Formula	Space group	System	Method	Result	experiment
triclinic C20H17NO2	P1	-	r2SCAN+rVV10	nearest neighbours (C–H) 1.08 Å; nearest neighbours (C–N) 1.29 Å; nearest neighbours (C–C) 1.36 Å; nearest neighbours (C–O) 1.36 Å	-
monoclinic GeP7	P2_1/c	-	r2SCAN	gap slope with pressure -61.3 meV/GPa; computed gap slope with log volume 1.68 eV; computed least direct gap slope with log volume 2.80 eV; hydrostatic bulk modulus 27.4 GPa	-
cubic Sc2IrPt	Fm-3m	193Ir Mössbauer effect	r2SCAN	isomer shift against Ir metal (Ir) 1.67 mm/s; quadrupole splitting (Ir) 0.00 mm/s	-
tetragonal Ti4Nb4Rh	I4/mmm	-	r2SCAN	absorption of a small sphere in water (400 to 700 nm) 12 μm²/μm³; absorption of a small sphere in water (700 to 1350 nm) 3.5 μm²/μm³	-
monoclinic PbH2F6	C2/c	-	r2SCAN+rVV10	hole mass (at 5° from c) 9.2 m_e; hole mass (along b) 9.6 m_e; hole mass (at 5° from the normal to the bc plane) 22 m_e	-
Ca2Ag2Au15	R-3m	-	r2SCAN	volume 19.6 Å³ per atom	-
tetragonal Ni5SnSb	P4/mmm	-	r2SCAN	colour CIELAB (L*) 81; colour CIELAB (a*) 3; colour CIELAB (b*) 10; colour CIELAB (C*) 11	-
AuCu3-type YTl3	Pm-3m	-	r2SCAN	volume 26.5 Å³ per atom	volume 25.71 Å³/atom (diffraction)